| Formula | Symmetry | System | Method | Remark | Result | experiment |
|---|---|---|---|---|---|---|
| argutite (germania) | - | biaxial ε∥ = +0.5%, (001) plane | PBE | - | atomic volume 9.8 Å³ per atom | unstrained GeO2 (P42/mnm): volume = 9.20 Å³/atom (diffraction) |
| AsIn₃Sb₂ | I4̄m2, No. 119 | - | PBE | - | atomic volume 34.0 Å³ per atom | - |
| rhombohedral BaTiO3 | R3m | +4.5% biaxial strain in the (0001) plane, other dimensions held | GW (G0W0 from LDA) | - | computed minimum direct energy gap 4.951 eV | unstrained BaTiO3 (tetragonal, P4mm): smallest direct gap = 3.13 eV (single crystal, 298 K, from k^2 extrapolation, optical absorption edge) |
| Mo3VS7Se | Cm | at 4 GPa | r²SCAN | doubtful | density of states within about 0.4 eV of the Fermi energy 0.238 states/eV per atom | - |
| BiFeO₆PbSr | F4̄3m, No. 216 | under 4 GPa | r²SCAN | - | computed E_gap 0.00 eV | - |
| LiHS | Pcca | - | AM05 | - | heat of formation -0.78 eV/atom | LiHS (phase not stated): formation enthalpy = -60.1 kcal/mol, or -0.869 eV/atom (298 K) |
| AlCr₂NbSe₆ | R3, No. 146 | biaxial ε∥ = -0.75%, (0001) plane | PBEsol | - | magnetic moment 0.40 μ_B/atom | - |
| Co₇Ni | Pmm2, No. 25 | under biaxial strain of +1.5% in the (001) plane, other dimensions fixed | PBEsol | - | density of states within about 0.2 eV of the Fermi energy 0.863 states/eV per atom; spin polarization near the Fermi level -62.73 %; highest spin moment of any atom 1.624 μ_B; E(ε) − E(0) 7.624 meV atom⁻¹; mean in-plane stress σ∥ (positive = tensile) 7.612 GPa | - |
| Cr₂S₄Ti | C2/m, No. 12 | - | PBEsol | - | magnetic moment 0.84 μ_B/atom | - |
| Li₂S₄SbSc | C2/m, No. 12 | - | r²SCAN | - | heat of formation -1.39 eV/atom | - |
| C₂PbSi | P3m1, No. 156 | - | PW91 | - | computed minimum direct energy gap 0.617 eV | - |
| sodium nitride (Na₃N) | P6₃/mmc, No. 194 | - | CHGNet 0.3.0 (machine-learned potential) | doubtful: the cell is unstable against strain in DFT | C11 41.55 GPa; C12 58.03 GPa; C13 29.16 GPa; C33 91.65 GPa; C44 18.35 GPa | - |